With DFT (r2SCAN), we obtain for tetragonal NiPdSi (P4/nmm) an a-axis lattice constant of 3.534 Å, a cell length c of 6.046 Å, a ρ of 8.496 g/cm3, an average distance from each atom to its closest neighbor of 2.321 Å and a mean nearest-neighbour (NN) distance of palladium for a coordination number of 13 of 2.774 Å.
Calculations on YAuO2 (P63/mmc) with DFT (r2SCAN) yield an a-axis lattice constant of 3.555 Å, a cell length c of 12.07 Å, a ρ of 7.992 g/cm3, an average distance from each atom to its closest neighbor of 2.087 Å and a mean nearest-neighbour (NN) distance of yttrium for a coordination number of 6 of 2.281 Å.
Calculations on tetragonal Ir₃Co (I4/mmm) with DFT-PBEsol yield an a-axis lattice constant of 3.745 Å, a cell length c of 7.513 Å, a ρ of 20.03 g/cm3, an average distance from each atom to its closest neighbor of 2.648 Å and a mean nearest-neighbour (NN) distance of iridium for a coordination number of 12 of 2.651 Å.
With DFT (r2SCAN), we obtain for A15 Nb₃Pt (Pm-3n) an a-axis lattice constant of 5.168 Å, a ρ of 11.40 g/cm3, an average distance from each atom to its closest neighbor of 2.660 Å and a mean nearest-neighbour (NN) distance of niobium for a coordination number of 14 of 3.003 Å. Measurements on it find a = 5.154 Å (W3O type (cP8), polycrystal, X-ray diffraction) and a density of 11.5 g/cm³.
With DFT-PBEsol, we obtain for MnCo2Ge (Fm-3m) an a-axis lattice constant of 5.653 Å, a ρ of 9.025 g/cm3, an average distance from each atom to its closest neighbor of 2.448 Å and a mean nearest-neighbour (NN) distance of germanium for a coordination number of 8 of 2.448 Å. In experiments on MnCo2Ge (Fm-3m), a = 5.743 Å (L2_1 Heusler, bulk).
Calculations on an ultrathin sheet of Sb₂SSe₂ (two layers, parallel, Se over Se) with HSE06+D3 yield an a-axis lattice constant of 3.952 Å, an average distance from each atom to its closest neighbor of 2.786 Å, an out-of-plane distance between the outermost atoms of 16.96 Å and a distance between the centres of the two layers of 10.33 Å.
Calculations on tetragonal VSi₂ (I4/mmm) with DFT (r2SCAN) yield an a-axis lattice constant of 3.120 Å, a cell length c of 7.747 Å, a ρ of 4.716 g/cm3, an average distance from each atom to its closest neighbor of 2.548 Å and a mean nearest-neighbour (NN) distance of vanadium for a coordination number of 10 of 2.558 Å. In the lab, VSi2 (C40, P6222) shows a density of 4.63 g/cm³.
Calculations on tetragonal IrAl₅ (P4/mmm) with DFT (r2SCAN) yield an a-axis lattice constant of 2.858 Å, a cell length c of 11.24 Å, a ρ of 5.917 g/cm3, an average distance from each atom to its closest neighbor of 2.709 Å and a mean nearest-neighbour (NN) distance of iridium for a coordination number of 12 of 2.677 Å.
Calculations on trigonal BaSi₂ with DFT (r2SCAN) yield an a-axis lattice constant of 4.053 Å, a cell length c of 5.376 Å, a ρ of 4.200 g/cm3, an average distance from each atom to its closest neighbor of 2.730 Å and a mean nearest-neighbour (NN) distance of silicon for a coordination number of 3 of 2.439 Å. When it is measured, a = 4.047, c = 5.33 Å (diffraction) and the density is 4.26 g/cm³ (high-pressure form, EuGe2 type).
With DFT-PBEsol, we obtain for tetragonal Fe₃Ir₄Cu (P4/mmm) (remark: not the ground state) an a-axis lattice constant of 3.756 Å, a cell length c of 7.114 Å, a ρ of 16.54 g/cm3, an average distance from each atom to its closest neighbor of 2.568 Å and a mean nearest-neighbour (NN) distance of iridium for a coordination number of 12 of 2.610 Å.
Calculations on orthorhombic RbKAgP (Ama2) with hybrid DFT (HSE06) yield an a-axis lattice constant of 6.110 Å, a lattice parameter b of 7.840 Å, a cell length c of 10.15 Å, a ρ of 3.600 g/cm3, an average distance from each atom to its closest neighbor of 2.944 Å and a mean nearest-neighbour (NN) distance of silver for a coordination number of 2 of 2.451 Å.
With DFT-PBEsol, we obtain for C15 ZrMn₂ an a-axis lattice constant of 6.926 Å, a ρ of 8.042 g/cm3, an average distance from each atom to its closest neighbor of 2.590 Å and a mean nearest-neighbour (NN) distance of zirconium for a coordination number of 16 of 2.903 Å.
Calculations on an ultrathin sheet of Mg₂Ga₂S₅ (two layers, parallel, S over Ga) with HSE06+D3 yield an a-axis lattice constant of 3.686 Å, an average distance from each atom to its closest neighbor of 2.337 Å, an out-of-plane distance between the outermost atoms of 27.33 Å and a distance between the centres of the two layers of 15.32 Å.
With DFT (r2SCAN), we obtain for orthorhombic NbMnFe (Imma) an a-axis lattice constant of 4.672 Å, a lattice parameter b of 4.851 Å, a cell length c of 6.712 Å, a ρ of 8.895 g/cm3, an average distance from each atom to its closest neighbor of 2.490 Å and a mean nearest-neighbour (NN) distance of niobium for a coordination number of 16 of 2.820 Å.
Calculations on NbPd4 (I4/m) with DFT (r2SCAN) yield an a-axis lattice constant of 6.300 Å, a cell length c of 3.853 Å, a ρ of 11.26 g/cm3, an average distance from each atom to its closest neighbor of 2.757 Å and a mean nearest-neighbour (NN) distance of niobium for a coordination number of 12 of 2.780 Å.
With DFT (r2SCAN), we obtain for orthorhombic AgInSe₂ (Pmn2₁) an a-axis lattice constant of 4.334 Å, a lattice parameter b of 8.635 Å, a cell length c of 6.069 Å, a ρ of 5.566 g/cm3, an average distance from each atom to its closest neighbor of 2.569 Å and a mean nearest-neighbour (NN) distance of indium for a coordination number of 4 of 2.642 Å. As measured, AgInSe2 (chalcopyrite, I-42d) has a density of 5.81 g/cm³ (X-ray).
Calculations on tetragonal TiTaV₂Ge₂ (P4mm) with DFT (r2SCAN) yield an a-axis lattice constant of 3.575 Å, a cell length c of 7.075 Å, a ρ of 8.740 g/cm3, an average distance from each atom to its closest neighbor of 2.577 Å and a mean nearest-neighbour (NN) distance of titanium for a coordination number of 5 of 2.636 Å.
Calculations on orthorhombic Sr₄Hg₃Ga (Pmm2) with DFT (r2SCAN) yield an a-axis lattice constant of 4.353 Å, a lattice parameter b of 4.937 Å, a cell length c of 12.19 Å, a ρ of 6.480 g/cm3, an average distance from each atom to its closest neighbor of 3.208 Å and a mean nearest-neighbour (NN) distance of strontium for a coordination number of 7 of 3.410 Å.
With DFT (r2SCAN), we obtain for tetragonal Zr₂WAu (P4/mmm) an a-axis lattice constant of 3.403 Å, a cell length c of 6.670 Å, a ρ of 12.11 g/cm3, an average distance from each atom to its closest neighbor of 2.901 Å and a mean nearest-neighbour (NN) distance of tungsten for a coordination number of 8 of 2.873 Å.
Calculations on orthorhombic Ni₂CuAl₃ (Cmmm) with DFT-PBEsol yield an a-axis lattice constant of 4.082 Å, a lattice parameter b of 12.27 Å, a cell length c of 2.893 Å, a ρ of 6.003 g/cm3, an average distance from each atom to its closest neighbor of 2.481 Å and a mean nearest-neighbour (NN) distance of nickel for a coordination number of 8 of 2.492 Å.
With DFT (r2SCAN), we obtain for monoclinic Ba₂CPNBr₂ (Cm) an a-axis lattice constant of 9.677 Å, a lattice parameter b of 5.121 Å, a cell length c of 8.803 Å, a ρ of 3.802 g/cm3, an average distance from each atom to its closest neighbor of 2.371 Å and a conventional unit cell angle β of 100.2 deg.
Calculations on trigonal AgAlS₂ (P3m1) with hybrid DFT (HSE06) yield an a-axis lattice constant of 3.519 Å, a cell length c of 6.858 Å, a ρ of 4.492 g/cm3, an average distance from each atom to its closest neighbor of 2.413 Å and a mean nearest-neighbour (NN) distance of aluminum for a coordination number of 6 of 2.419 Å. As measured, it has a = 3.5, c = 6.84 Å (diffraction). As measured, AgAlS2 (chalcopyrite, I-42d) has a density of 3.94 g/cm³.
With DFT-PBEsol, we obtain for cubic MnRhCoGa (F-43m) an a-axis lattice constant of 5.822 Å, a ρ of 9.641 g/cm3, an average distance from each atom to its closest neighbor of 2.521 Å and a mean nearest-neighbour (NN) distance of gallium for a coordination number of 8 of 2.521 Å.
With DFT (r2SCAN), we obtain for tetragonal In₄PN₂Sb (I-4) an a-axis lattice constant of 5.662 Å, a cell length c of 10.86 Å, a ρ of 6.106 g/cm3, an average distance from each atom to its closest neighbor of 2.322 Å and a mean nearest-neighbour (NN) distance of indium for a coordination number of 2 of 2.209 Å.